Calculated properties

We ran r2SCAN+U on Fe<sub>2</sub>ScVO<sub>6</sub> (iron scandium vanadium oxide) (space group #146) and found that its E<sub>f</sub> is -2.40 eV/atom. When SrMoF<sub>4</sub> (strontium molybdenum fluoride) (space group #140) is calculated with r2SCAN+U, the mass per unit volume is 4.51 g/cm^3 and the energy relative to competing phases is 109 meV atom⁻¹. We ran GGA-PBE on MgVH4 (space group R-3m) (no spin) and found that its mass per unit volume is 3.06 g/cm^3, its E<sub>coh</sub> is 2.79 eV/atom and its total DOS at the Fermi energy is 0.48 per eV per atom. When KMn<sub>2</sub>Zn<sub>2</sub>As<sub>3</sub> (potassium manganese zinc arsenide) (space group #51) is calculated with r²SCAN, the total magnetic moment per atom is 0.00 Bohr magnetons per atom. We ran r²SCAN on K<sub>2</sub>PbO<sub>3</sub> (potassium lead oxide) (space group #36) (remark: the crystal is unstable) and found that its energy required to liberate one O<sub>2</sub> molecule is 2.12 eV per molecule. We ran an optimally tuned hybrid (PBE-based) on Lu<sub>3</sub>TaO<sub>7</sub> (lutetium tantalum oxide) (space group #20) and found that its tuned fraction of short-range exact exchange is 28.7 % and its mean-square spread of the Wannier orbital chosen for optimal tuning is 1.17 Å². In experiments on La2NiMnO6 (P21/c), the band gap is 1.4 eV. We ran B3LYP on La2NiMnO6 (space group P21/c) and found that its computed band-gap energy is 3.20 eV. We ran r²SCAN on Mn<sub>4</sub>Co<sub>3</sub>GaC (manganese cobalt gallium carbide) (space group #129) and found that its cell volume per atom is 11.8 A^3/atom.